Task: estimate the PET-OMat-S (machine-learned potential) result for CoRu (P4/nmm).
Answer: B0 202 GPa

Task: estimate the PET-OMAD-S (machine-learned potential) result for Hf3CN (R3m).
Answer: B0 177 GPa

Experiment gives YS (Fm-3m) a bulk modulus of 96.95 GPa (single crystal, from ultrasonic single-crystal elastic constants).
Task: estimate the optB88-vdW result for rock-salt yttrium monosulfide.
Answer: B0 96 GPa

Task: estimate the PET-OMAD-S+D3(BJ) (machine-learned potential) result for Bi4Se3Te3 (P2/m).
Answer: B0 44 GPa